{"formula": "rock-salt magnesium monosulfide", "xc": "LDA", "Poisson's ratio (Hill average)": 0.216, "longitudinal speed of sound in a polycrystal [km/s]": 7.620, "transverse speed of sound in a polycrystal [km/s]": 4.587, "elastic Debye temperature [K]": 588.9}
{"formula": "γ-TiAl", "sg": "P4/mmm", "xc": "PBEsol", "elastic constant C13 [GPa]": 91.48, "elastic constant C33 [GPa]": 176.9, "elastic constant C44 [GPa]": 121.0, "Poisson's ratio (Hill average)": 0.248, "longitudinal speed of sound in a polycrystal [km/s]": 7.440, "transverse speed of sound in a polycrystal [km/s]": 4.306, "experimental value": "TiAl (γ, P4/mmm): Poisson's ratio = 0.238"}
{"formula": "α-Sn", "sg": "Fd-3m", "xc": "GFN1-xTB (tight binding)", "volume [Å³/atom]": 34, "experimental value": "volume = 34.19 Å³/atom (diffraction)"}
{"formula": "MgAgAs-type ScAuSn", "case": "P = 1 GPa", "xc": "PBEsol", "volume [Å³/atom]": 22, "experimental value": "ScAuSn (F-43m) at ambient pressure: volume = 22.04 Å³/atom (diffraction)"}
{"formula": "wurtzite zinc monoxide", "case": "uniaxial [0001] strain of +1%", "xc": "PET-OMAD-S+D3(BJ) (machine-learned potential)", "energy relative to the unstrained cell [meV/atom]": 0.488, "uniaxial stress, positive in tension [GPa]": 1.370}
{"formula": "NbP2", "sg": "C2/m", "xc": "PBEsol", "formation energy [eV/atom]": -0.8}
{"formula": "Lu", "sg": "P63/mmc", "xc": "PBEsol", "resistivity at 300 K [μΩ cm]": 39, "experimental value": "resistivity = 58.2 μΩ cm (polycrystal, 295 K, handbook value)"}
{"formula": "trigonal BaMg2Sb2", "sg": "P-3m1", "xc": "HSE06@PBE", "computed smallest direct gap [eV]": 2.176}
{"formula": "fluorite-type PtSn2", "case": "uniaxial [111] strain of -1.5%", "xc": "PBEsol", "resistivity times mean free path, ρλ (in the basal plane) [10⁻¹⁶ Ω m²]": 13.52, "resistivity times mean free path, ρλ (along c) [10⁻¹⁶ Ω m²]": 14.45, "energy relative to the unstrained cell [meV/atom]": 1.450, "uniaxial stress, positive in tension [GPa]": -1.356}
{"formula": "CaF2-type platinum dialuminide", "case": "(110)-plane biaxial strain: +1.5%", "xc": "PBEsol", "remark": "without LO-TO splitting", "highest zone-center phonon [cm-1]": 296}
{"formula": "2H-stannic sulfide", "sg": "P-3m1", "xc": "PET-OMat-S+D3(BJ) (machine-learned potential)", "volume [Å³/atom]": 23}
{"formula": "oldhamite (calcium monosulfide)", "case": "P = 4 GPa", "xc": "PBEsol", "remark": "without LO-TO splitting", "highest zone-center phonon [cm-1]": 259, "experimental value": "CaS (Fm-3m) at ambient pressure: highest zone-centre phonon = 229 cm⁻¹ (single crystal, infrared reflection)"}